Compound  Symmetry  System  Method  Remark  Result  measured
GaAl5N6  P31m, no. 157  (10-10) face, thickness t = 9.4 Å  PBEsol  -  ionisation energy 5.91 eV  -
Li2MnO2  P-3m1, no. 164  N replacing O (N_O), 25% N-doped  PBE  -  cell spin magnetic moment 9 μ_B; maximum spin magnetic moment on a single atom 4.260 μ_B  -
Hf3TaNb2N6  P3m1, no. 156  neutral Hf monovacancy (V_Hf) (site 3 of 3), 48-atom cell, μ_i = μ_i(pure element)  LDA  -  defect formation enthalpy ΔH_f 2.92 eV  -
Zn2SeTe  P3m1  (11-20) surface, 4.2 Å film  PET-OMat-S (machine-learned potential)  -  surface energy 0.16 J/m2  -
LiF  Fm-3m, no. 225  -  r2SCAN+rVV10  -  cell volume per atom 7.8 A^3/atom  volume = 8.17 Å³/atom (diffraction)
MgZn3S4  P3m1, no. 156  (11-20) face, thickness t = 9.6 Å  HSE06@PBE  -  theoretical min. direct gap 3.929 eV  Zn0.75Mg0.25S (alloy, P63mc): band gap = 3.95 eV (film, 300 K, optical transmission)
TaNb5N10  Cm  -  PBE0@PBE  -  theoretical VBM–CBM gap 2.67 eV  -
TaWTiN3  P3  neutral W vacancy, 36-atom cell  PBEsol  -  D(E) averaged from about 0.4 eV below to about 0.4 eV above E_F 0.236 states/eV per atom  -
TiSn3S4Te2Se2  C2/m  -  r²SCAN  -  cell volume per atom 26.4 A^3/atom  -
Al2ZrO5  Cmcm, no. 63  -  LDA  -  theoretical VBM–CBM gap 4.74 eV  -
VW  Cmmm, no. 65  Ti replacing vanadium (Ti_V), 25% Ti-doped  PBE  -  lattice constant a 3.116 angstrom; cell length b 4.479 angstrom; cell length c 4.343 angstrom; average bond length at the dopant site (8 nearest neighbors) 2.700 angstrom; atomic volume change ΔΩ/Ω_0 2.130 %  -
galena (PbS)  Fm-3m  (110) surface, 8.5 Å film  HSE06  -  conduction band minimum below the vacuum level 3.06 eV  PbS (Fm-3m): electron affinity = 4.6 eV (300 K)
InAlN2  R3m  (11-20) surface, 6.7 Å film  PBE  -  conduction band minimum below the vacuum level 4.30 eV  -
TiNbSi4  Amm2, no. 38  -  PBE  doubtful: it includes the strain energy of another functional's geometry  E_f -0.48 eV/atom  -
CoNiSi4  P4/nmm, no. 129  (100) face, thickness t = 7.5 Å  LDA  -  WF 5.18 eV  -
SnGeSi8  R3m, no. 160  Al replacing Sn (Al_Sn), 1 out of 4  PBE  doubtful: the moment doesn't fit the electron count, so bands are partly filled on this k-mesh  cell spin magnetic moment 0.555 μ_B; maximum spin magnetic moment on a single atom 0.037 μ_B  -
pyrite-type CoTe2  -  (110) face, thickness t = 8.9 Å  PET-OMAD-S (machine-learned potential)  -  surface energy 0.70 J/m2  -
1T-TaS2  P-3m1, no. 164  -  PBE+D3(BJ)  -  lattice constant a 3.328 angstrom; cell length c 5.783 angstrom; crystallographic density D_x 7.337 g cm⁻³; mean nearest-neighbour distance 2.466 angstrom; average layer-to-layer distance 5.783 angstrom  a = 3.36, c = 5.9 Å (octahedral coordination), density = 7.16 g/cm³ (1s, x-ray)
Ba4BiSb  I4mm  (100) surface, 8.0 Å film  PET-MAD-S 1.6 (machine-learned potential)  -  surface energy 0.46 J/m2  -
CuPt-ordered InGaSb2  R3m  (11-20) surface, 9.1 Å film  WC  doubtful: it includes the strain energy of another functional's geometry  surface energy 0.45 J/m2  -
ScZnInO4  R3m, no. 160  -  PBE  -  C13 84.46 GPa; C33 211.2 GPa; C44 50.73 GPa; ν (Hill average) 0.337; longitudinal sound velocity v_l (polycrystalline) 6.345 km/s; transverse acoustic velocity v_T in polycrystalline form 3.145 km/s  -
W2B  I4/mcm  (101) surface, 7.3 Å film  PBE  -  surface energy 3.34 J/m2  -
InGaP6O18  P1  -  LDA  doubtful: it includes the strain energy of another functional's geometry  E_f -2.34 eV/atom  -
SnPbSi10Ge12  P1  neutral Ge vacancy (site 6 of 12), 24-atom cell, from the pure elements  r²SCAN  -  defect formation enthalpy ΔH_f 2.73 eV  -
W2MoSi6  C2/m, no. 12  -  MACE-MPA-0 (machine-learned potential)  -  compression modulus 289 GPa  -
SnGe2SSe2  P3m1, no. 156  (11-20) face, thickness t = 7.9 Å  r2SCAN+rVV10  -  conduction band minimum below the vacuum level 3.99 eV  -
Bi2SeTe2  -  2D form  revPBE+D3(BJ)  -  ionisation energy 5.29 eV  -
YTh3  Pm-3m  neutral Th vacancy, 32-atom cell, Th-rich  r2SCAN+rVV10+SOC  doubtful: it includes the strain energy of another functional's geometry  defect formation enthalpy ΔH_f 2.27 eV  -
BiSbSeTe2  P2/m, no. 10  2D form, 1 monolayer  r2SCAN+D3(BJ)  -  cleaving energy 0.31 J/m2  -
MgZnSe2  R3m, no. 160  (11-20) face, thickness t = 6.1 Å  PBEsol  -  ionisation energy 5.83 eV  -
InGaAlN3  P21  -  PET-OMat-S (machine-learned potential)  -  G_Hill 91.94 GPa; Hill-averaged Young's modulus 230.8 GPa; ν (Hill average) 0.255; Vickers hardness H_V from an empirical formula 13.88 GPa; longitudinal sound velocity v_l (polycrystalline) 7.084 km/s; transverse acoustic velocity v_T in polycrystalline form 4.061 km/s  -
LiMgN  Pnma, no. 62  neutral Mg monovacancy (V_Mg), cell size N_atoms = 24  PBEsol+D3(BJ)  -  cell spin magnetic moment 1.972 μ_B; maximum spin magnetic moment on a single atom 0.376 μ_B  -